Compound & Space group & Functional & Remark & Result & observed \\
\hline
Mg$_{2}$RhAu$_{4}$ & I4/mmm & PBEsol & - & formation energy from the elements -0.38 eV/atom & - \\
Pd2CuAl & Cmmm & r2SCAN-L & doubtful: it includes the strain energy of another functional's geometry & formation energy from the elements -0.55 eV/atom & - \\
TiPtAuAg & I$\bar{4}$m2 & HSE06 & - & theoretical VBM–CBM gap 0.00 eV & - \\
Ti$_{4}$Nb$_{3}$MoN$_{4}$ & I4mm & BEEF-vdW & doubtful: the cell and its end members may not have kept one structure & formation energy referenced to the P4/nmm phases of TiMoN and TiNbN 57.16 meV per atom & - \\
PbGeTe$_{3}$ & P$\bar{3}$1m & PET-MAD-S 1.6 (machine-learned potential) & doubtful: it includes the strain energy of another functional's geometry & formation energy from the elements -0.21 eV/atom & - \\
O1 S1 Sb2 Se1 & P1 & PBEsol & - & formation energy from the elements -0.61 eV/atom & - \\
Pb$_{4}$Zn$_{2}$S$_{3}$Se$_{3}$ & P3m1 & r2SCAN & without LO-TO splitting & highest-frequency Γ mode without LO–TO splitting 290 cm-1 & - \\
rock-salt ZnO & Fm$\bar{3}$m & PET-OMat-S (machine-learned potential) & - & atomic volume 10.2 A^3/atom & ZnO (P63mc): volume = 11.90 Å³/atom (293 K, diffraction) \\
L11 PtPd & - & r2SCAN & - & density of states within about 0.2 eV of the Fermi energy 1.817 states/eV per atom; ⟨v$_{F}$⟩ 3.516 10⁵ m/s & - \\
Al$_{2}$Ga$_{2}$P$_{2}$AsSb & Pmm2 & GFN1-xTB (tight binding) & - & K$_{0}$ 67 GPa & - \\
RuZn$_{6}$ & Fm$\bar{3}$m & PBEsol & - & atomic volume 14.7 A^3/atom & - \\
Ti2VMoSi4 & Pmm2 & HSE06 & - & density of states within about 0.2 eV of the Fermi energy 0.413 states/eV per atom & - \\